Simulation summary

PBEsol run on CsKTeCl6 (space group F-43m) finished: reciprocal of the direction-averaged inverse hole effective mass = 2.381 m_e
r²SCAN run on InBP2 (space group R3m) (remark: doubtful: the gap is so narrow that the bands may be crossed or inverted) finished: theoretical Eg^dir = 0.494 eV
HSE06@PBE run on chalcopyrite magnesium silicon arsenide (space group I-42d) finished: theoretical Eg = 1.75 eV; vs experimental value: band gap 1.83 eV
LDA run on PdCo2 (space group C2/m) finished: total magnetic moment per atom = 1.25 μ_B/atom
CHGNet 0.3.0+D3(BJ) (machine-learned potential) run on indium monotelluride (InTe) (space group P6_3/mmc), uniaxial [11-20] strain of +1.6% finished: energy difference ΔE with respect to the unstrained lattice = 0.013 meV atom⁻¹, uniaxial normal stress (compression negative) = 0.002 GPa
PET-MAD-S 1.6+D3(BJ) (machine-learned potential) run on HfTiI8 (space group P2) finished: frequency of the lowest Γ-point optical mode (negative values denote imaginary frequencies) = 28.51 cm-1
GFN1-xTB (tight binding) run on Ge5Si11 (space group Pm), +1% biaxial strain in the (001) plane finished: volume = 23.0 Å3/atom
PBE run on nickel (Ni) (space group Fm-3m), AFM, alternating (111) planes (remark: doubtful) finished: electronic density of states near the Fermi level (within about 0.4 eV) = 2.103 states/eV per atom
revTPSS run on CaSnPbCl6 (space group P312), -1.2% (0001) biaxial strain finished: reciprocal of the direction-averaged inverse hole effective mass = 0.888 m_e
PBE run on zinc tin nitride (ZnSnN2) (space group R-3m), cell parameters taken from ZnGeN2 finished: frequency of the lowest Γ-point optical mode (negative values denote imaginary frequencies) = 140.7 cm-1
rev-vdW-DF2 run on MgGeTe3 (space group Pm), +1.2% biaxial strain in the (001) plane finished: energy difference ΔE with respect to the unstrained lattice = 1.310 meV atom⁻¹, mean in-plane stress σ∥ (positive = tensile) = 0.578 GPa
GFN1-xTB (tight binding) run on Mo4S5Se3 (space group Pm), +0.8% (001) biaxial strain finished: me* = 0.83 m_e
LDA run on Sb2Te3, sheet finished: ionization potential (IP) = 5.15 eV
PBEsol run on GeSi3 (space group R3m), uniaxial [0001] strain of -1.2% finished: volume = 20.5 Å3/atom
RPBE run on RuNiSi4 (space group R-3m) finished: theoretical Eg = 0.00 eV
PBE run on HfSnSiGeTe8, two-dimensional (2D) nanosheet finished: E_form = -0.24 eV per atom
PBEsol run on PbSi3CGe3 (space group Pmm2) finished: E_form = 0.29 eV per atom
rVV10 run on ScSnGeSbSe5 (space group P3m1), +1% (0001) biaxial strain finished: theoretical Eg = 0.60 eV
MS2 run on La2BiAlO6 (space group I4/m) finished: theoretical Eg = 1.80 eV
PBE run on LiCaPb2 (space group F-43m), on the lattice of LiCaIn2 finished: electronic density of states near the Fermi level (within about 0.2 eV) = 0.386 states/eV per atom, mean magnitude of the group velocity on the Fermi surface = 6.074 10⁵ m/s
PBE+D3(BJ) run on tellurium (Te) (space group Pm-3m) finished: volume = 31.3 Å3/atom; vs experimental value: Te (P3121): volume 33.99 Å³/atom (diffraction)
PET-OMat-S (machine-learned potential) run on Ca3Cu2O4Cl2 (space group I4/mmm), uniaxial [001] strain of -1.2% finished: energy difference ΔE with respect to the unstrained lattice = 0.223 meV atom⁻¹, uniaxial normal stress (compression negative) = -0.442 GPa
PBEsol run on Na6PbWO8 (space group P2) finished: mean Pb-site bond distance (CN = 6) = 2.223 Å
PET-OMAD-S (machine-learned potential) run on ZrVSi2 (space group Pmn2_1), strained +1.8% in shear between [001] and [010] finished: energy difference ΔE with respect to the unstrained lattice = 1.900 meV atom⁻¹, tangential stress = 2.226 GPa
r2SCAN+rVV10 run on barium metaplumbate (BaPbO3) (space group Pm-3m), cell parameters taken from BaMoO3 finished: theoretical Eg^dir = 1.634 eV
LDA run on H2TaSbS6 (space group R3) (remark: doubtful: it relaxed to a cell whose proportions differ from the given one's by over 8%) finished: electronic density of states near the Fermi level (within about 0.2 eV) = 0.438 states/eV per atom
PBE run on ZnPbSSe (space group R3m) finished: theoretical Eg = 0.86 eV
PET-MAD-S 1.6 (machine-learned potential) run on Li2Ca2SbAs (space group Pmm2) finished: frequency of the lowest Γ-point optical mode (negative values denote imaginary frequencies) = 48.44 cm-1
PBE run on potassium tantalate (KTaO3) (space group Pm-3m) finished: me* = 0.41 m_e; vs experimental value: electron mass 0.5 m_e (density-of-states, degenerate n-type, Schottky barrier tunnelling)
PBEsol run on delta-dinickel silicide, +3% (001) biaxial strain finished: theoretical Eg = 0.00 eV; vs experimental value: unstrained Ni2Si (Pnma): band gap 0 eV (metallic, no gap)
WC run on C, sheet, -1.6% biaxial strain in its plane finished: energy difference ΔE with respect to the unstrained lattice = 20.94 meV atom⁻¹, average in-plane stress σ2D (+ tensile, − compressive) = -7.396 N/m
PET-OMAD-S (machine-learned potential) run on ScBiO2Te (space group I4mm), -3% (110) biaxial strain (remark: without LO-TO splitting) finished: highest optical phonon frequency at Γ = 511 cm-1